r2SCAN+U+rVV10 run on Cl4 Li2 Mn1 in Cmmm finished: calculated band gap = 4.12 eV
HSE06 run on F1 Li3 Te1 in Pm-3m finished: calculated band gap = 3.60 eV
HSE06 run on A-type praseodymium(III) oxide in P-3m1 (remark: 4f levels left out) finished: calculated band gap = 5.24 eV [observed: band gap = 3.9 eV (single crystal, optical absorption edge)]
GW (G0W0@r2SCAN) run on LiOH·H2O in C2/m finished: calculated band gap = 8.82 eV